{"compound": "Tm2CrC2 (thulium chromium carbide)", "space_group": "Pnma", "method": "DFT (PBE)", "cell parameter a [Å]": 6.381, "cell parameter along the b axis [Å]": 4.970, "cell parameter along the c axis [Å]": 9.636}
{"compound": "Ag3Cu3Sn2 intermetallic", "space_group": "Amm2", "system": "+1% axial strain in the [010] direction", "method": "DFT (PBE)", "cell parameter a [Å]": 4.482, "cell parameter along the b axis [Å]": 11.92, "cell parameter along the c axis [Å]": 10.33, "theoretical density [g/cm^3]": 9.046, "mean nearest-neighbour distance [Å]": 2.748, "shortest Sn–neighbor distance in the first coordination shell [Å]": 2.757}
{"compound": "GaBPAs", "space_group": "P3m1", "system": "-2.4% biaxial strain in the (0001) plane", "method": "r2SCAN meta-GGA", "cell parameter a [Å]": 3.497, "cell parameter along the c axis [Å]": 6.118, "theoretical density [g/cm^3]": 4.779, "mean nearest-neighbour distance [Å]": 2.143, "shortest P–neighbor distance in the first coordination shell [Å]": 2.105, "largest P–ligand distance in the first coordination shell [Å]": 2.330}
{"compound": "W3GeSi5", "space_group": "Fmm2", "method": "DFT (PBEsol)", "cell parameter a [Å]": 4.555, "cell parameter along the b axis [Å]": 13.66, "cell parameter along the c axis [Å]": 7.875, "theoretical density [g/cm^3]": 10.36, "mean nearest-neighbour distance [Å]": 2.593, "shortest Ge–neighbor distance in the first coordination shell [Å]": 2.613}
{"compound": "Si3C2Ge", "space_group": "P3m1", "method": "rev-vdW-DF2", "cell parameter a [Å]": 3.032, "cell parameter along the c axis [Å]": 20.97, "theoretical density [g/cm^3]": 3.599, "mean nearest-neighbour distance [Å]": 1.982, "shortest Ge–neighbor distance in the first coordination shell [Å]": 2.504, "largest Ge–ligand distance in the first coordination shell [Å]": 2.543}
{"compound": "TiHfSrBaO6", "space_group": "Pmmm", "system": "under biaxial strain of -0.5% in the (001) plane", "method": "DFT (PBE)", "cell parameter a [Å]": 4.089, "cell parameter along the b axis [Å]": 5.735, "cell parameter along the c axis [Å]": 5.785, "theoretical density [g/cm^3]": 6.699, "mean nearest-neighbour distance [Å]": 2.176, "shortest Hf–neighbor distance in the first coordination shell [Å]": 2.044}
{"compound": "Ag5CuSn2", "space_group": "Immm", "system": "+2.4% biaxial strain in the (010) plane", "method": "DFT (PBE)", "cell parameter a [Å]": 3.699, "cell parameter along the b axis [Å]": 4.210, "cell parameter along the c axis [Å]": 21.03, "theoretical density [g/cm^3]": 8.518, "mean nearest-neighbour distance [Å]": 2.845, "shortest Sn–neighbor distance in the first coordination shell [Å]": 3.049}
{"compound": "Ca3Fe2MnO8 (calcium iron manganese oxide)", "space_group": "P2_1", "method": "PBE+U", "cell parameter a [Å]": 5.528, "cell parameter along the b axis [Å]": 5.454, "cell parameter along the c axis [Å]": 11.18, "β (conventional cell) [deg]": 90.20}
{"compound": "W2MoO9 (tungsten molybdenum oxide)", "space_group": "Cmmm", "system": "-2.4% axial strain in the [010] direction", "method": "DFT (PBEsol)", "cell parameter a [Å]": 7.449, "cell parameter along the b axis [Å]": 12.49, "cell parameter along the c axis [Å]": 3.807, "theoretical density [g/cm^3]": 5.697, "mean nearest-neighbour distance [Å]": 1.890, "shortest W–neighbor distance in the first coordination shell [Å]": 1.882}
{"compound": "Au2CuSn intermetallic", "space_group": "P-6m2", "method": "r2SCAN meta-GGA", "cell parameter a [Å]": 3.822, "cell parameter along the c axis [Å]": 6.274, "theoretical density [g/cm^3]": 12.05, "mean nearest-neighbour distance [Å]": 2.663}
{"compound": "CoAg", "space_group": "R-3m", "system": "+2.25% uniaxial strain along [0001]", "method": "DFT (PBEsol)", "cell parameter a [Å]": 2.658, "cell parameter along the c axis [Å]": 13.62, "theoretical density [g/cm^3]": 9.972, "mean nearest-neighbour distance [Å]": 2.658, "shortest Ag–neighbor distance in the first coordination shell [Å]": 2.658, "largest Ag–ligand distance in the first coordination shell [Å]": 2.740}
{"compound": "rock-salt YN", "space_group": "Fm-3m", "method": "DFT (PBE)", "cell parameter a [Å]": 4.904, "theoretical density [g/cm^3]": 5.795, "mean nearest-neighbour distance [Å]": 2.452, "minimum Y–neighbor distance d_min [Å]": 2.452, "observed": "a = 4.877 Å (NaCl type, 296 K), density 5.87 g/cm³ (cubic)"}
{"compound": "BaSrZr2O6 (barium strontium zirconium oxide)", "space_group": "Amm2", "system": "under biaxial strain of +3% in the (001) plane", "method": "DFT (PBEsol)", "cell parameter a [Å]": 8.567, "cell parameter along the b axis [Å]": 6.060, "cell parameter along the c axis [Å]": 5.769, "theoretical density [g/cm^3]": 5.582, "mean nearest-neighbour distance [Å]": 2.239, "shortest Zr–neighbor distance in the first coordination shell [Å]": 2.080}
{"compound": "Sn3GeSe4", "space_group": "Pm", "system": "under biaxial strain of -1% in the (001) plane", "method": "r²SCAN+rVV10", "cell parameter a [Å]": 4.529, "cell parameter along the b axis [Å]": 4.003, "cell parameter along the c axis [Å]": 11.44, "theoretical density [g/cm^3]": 5.961, "mean nearest-neighbour distance [Å]": 2.680, "shortest Sn–neighbor distance in the first coordination shell [Å]": 2.734}
{"compound": "SnGeSe4", "space_group": "P2/m", "system": "-1% axial strain in the [001] direction", "method": "PBE+D3(BJ)", "cell parameter a [Å]": 5.957, "cell parameter along the b axis [Å]": 3.730, "cell parameter along the c axis [Å]": 6.401, "theoretical density [g/cm^3]": 5.922, "mean nearest-neighbour distance [Å]": 2.611, "shortest Ge–neighbor distance in the first coordination shell [Å]": 2.591}
{"compound": "ZnCdAl intermetallic", "space_group": "P4mm", "method": "DFT (PBEsol)", "cell parameter a [Å]": 2.912, "cell parameter along the c axis [Å]": 6.398, "theoretical density [g/cm^3]": 6.269, "mean nearest-neighbour distance [Å]": 2.676, "shortest Zn–neighbor distance in the first coordination shell [Å]": 2.701, "largest Zn–ligand distance in the first coordination shell [Å]": 2.912}
{"compound": "Ni9Zn7Sb8 (nickel zinc antimonide)", "space_group": "Fm-3m", "method": "DFT (PBE)", "cell parameter a [Å]": 11.73}
{"compound": "MnBa2PAs", "space_group": "Cmc2_1", "method": "DFT (PBE)", "cell parameter a [Å]": 4.488, "cell parameter along the b axis [Å]": 16.75, "cell parameter along the c axis [Å]": 8.047}
{"compound": "Pb2HfTiO6 (lead hafnium titanium oxide)", "space_group": "Pmm2", "system": "under biaxial strain of +1% in the (001) plane", "method": "DFT (PBEsol)", "cell parameter a [Å]": 4.053, "cell parameter along the b axis [Å]": 8.010, "cell parameter along the c axis [Å]": 4.162, "theoretical density [g/cm^3]": 9.055, "mean nearest-neighbour distance [Å]": 2.043, "shortest O–neighbor distance in the first coordination shell [Å]": 1.763}
{"compound": "MnP-type platinum silicide", "method": "DFT (PBEsol)", "cell parameter a [Å]": 5.585, "cell parameter along the b axis [Å]": 3.607, "cell parameter along the c axis [Å]": 5.913, "theoretical density [g/cm^3]": 12.44, "mean nearest-neighbour distance [Å]": 2.421, "shortest Si–neighbor distance in the first coordination shell [Å]": 2.421, "observed": "a = 5.93 Å (oP8, on the paper's own axes), density 12.4 g/cm³ (orthorhombic, 298 K)"}
{"compound": "ScGa2AlS6 (scandium gallium aluminum sulfide)", "space_group": "Cm", "system": "at a pressure of 3 GPa", "method": "DFT (PBE)", "cell parameter a [Å]": 12.34, "cell parameter along the b axis [Å]": 3.618, "cell parameter along the c axis [Å]": 9.743, "theoretical density [g/cm^3]": 3.321, "mean nearest-neighbour distance [Å]": 2.287, "average distance from the S site to its first coordination shell [Å]": 2.433}
{"compound": "Co3NiSi8 (cobalt nickel silicide)", "space_group": "Pmmm", "system": "+2% axial strain in the [001] direction", "method": "DFT (PBE)", "cell parameter a [Å]": 3.797, "cell parameter along the b axis [Å]": 5.310, "cell parameter along the c axis [Å]": 7.729, "theoretical density [g/cm^3]": 4.904, "mean nearest-neighbour distance [Å]": 2.320, "shortest Co–neighbor distance in the first coordination shell [Å]": 2.317}
{"compound": "C54 TiSi2", "space_group": "Fddd", "system": "+1.2% uniaxial strain along [010]", "method": "DFT (PBE)", "cell parameter a [Å]": 4.798, "cell parameter along the b axis [Å]": 8.361, "cell parameter along the c axis [Å]": 8.560, "theoretical density [g/cm^3]": 4.024, "mean nearest-neighbour distance [Å]": 2.542, "shortest Si–neighbor distance in the first coordination shell [Å]": 2.534, "observed": "TiSi2 (Fddd): a = 4.8, b = 8.268, c = 8.552 Å (diffraction, on the paper's own axes); unstrained TiSi2 (orthorhombic, Fddd): density 4.15 g/cm³ (theoretical density)"}
{"compound": "Sr2GaAl2Ge (strontium gallium aluminum germanide)", "space_group": "Pmm2", "method": "DFT (PBEsol)", "cell parameter a [Å]": 4.348, "cell parameter along the b axis [Å]": 4.703, "cell parameter along the c axis [Å]": 7.509, "theoretical density [g/cm^3]": 4.018, "mean nearest-neighbour distance [Å]": 2.806, "shortest Al–neighbor distance in the first coordination shell [Å]": 2.488}
{"compound": "Rb2CdFeF6", "space_group": "P4/mmm", "method": "PBE+U", "cell parameter a [Å]": 4.411, "cell parameter along the c axis [Å]": 8.653}
{"compound": "ZrHfSi2O8", "space_group": "I-4m2", "system": "under biaxial strain of -1.5% in the (110) plane", "method": "DFT (PBEsol)", "cell parameter a [Å]": 6.600, "cell parameter along the c axis [Å]": 5.884, "theoretical density [g/cm^3]": 5.885, "mean nearest-neighbour distance [Å]": 1.707, "shortest O–neighbor distance in the first coordination shell [Å]": 1.624, "largest O–ligand distance in the first coordination shell [Å]": 1.626}
{"compound": "SiGe5N8", "space_group": "Pm", "system": "under biaxial strain of +1.2% in the (001) plane", "method": "DFT (PBEsol)", "cell parameter a [Å]": 8.103, "cell parameter along the b axis [Å]": 3.104, "cell parameter along the c axis [Å]": 7.986, "theoretical density [g/cm^3]": 4.826, "mean nearest-neighbour distance [Å]": 1.823, "shortest Si–neighbor distance in the first coordination shell [Å]": 1.743}
{"compound": "AlBN2", "space_group": "Pmmn", "system": "at 6 GPa", "method": "rev-vdW-DF2", "cell parameter a [Å]": 2.756, "cell parameter along the b axis [Å]": 4.965, "cell parameter along the c axis [Å]": 5.061, "theoretical density [g/cm^3]": 3.156, "mean nearest-neighbour distance [Å]": 1.559, "shortest N–neighbor distance in the first coordination shell [Å]": 1.463}
{"compound": "TiAlAs (titanium aluminum arsenide)", "space_group": "Fdd2", "method": "r2SCAN meta-GGA", "cell parameter a [Å]": 5.022, "cell parameter along the b axis [Å]": 8.830, "cell parameter along the c axis [Å]": 8.498, "theoretical density [g/cm^3]": 5.280, "mean nearest-neighbour distance [Å]": 2.631, "shortest Ti–neighbor distance in the first coordination shell [Å]": 2.628}
{"compound": "ZnGeN2", "space_group": "R3m", "method": "DFT-LDA", "cell parameter a [Å]": 3.155, "cell parameter along the c axis [Å]": 15.59, "theoretical density [g/cm^3]": 6.155, "mean nearest-neighbour distance [Å]": 1.858}
{"compound": "Hf2P3I3", "space_group": "Pm", "system": "under biaxial strain of +1.6% in the (001) plane", "method": "PBE+D3(BJ)", "cell parameter a [Å]": 5.884, "cell parameter along the b axis [Å]": 3.855, "cell parameter along the c axis [Å]": 9.006, "theoretical density [g/cm^3]": 6.800, "mean nearest-neighbour distance [Å]": 2.623, "shortest Hf–neighbor distance in the first coordination shell [Å]": 2.516}
{"compound": "Na2PdC2 (sodium palladium carbide)", "space_group": "P-3m1", "system": "under biaxial strain of +1.2% in the (0001) plane", "method": "DFT (PBEsol)", "cell parameter a [Å]": 4.512, "cell parameter along the c axis [Å]": 5.206, "theoretical density [g/cm^3]": 3.192, "mean nearest-neighbour distance [Å]": 1.964, "shortest C–neighbor distance in the first coordination shell [Å]": 1.270, "largest C–ligand distance in the first coordination shell [Å]": 1.270, "observed": "unstrained Na2PdC2 (P-3m1): a = 4.464 Å (powder diffraction)"}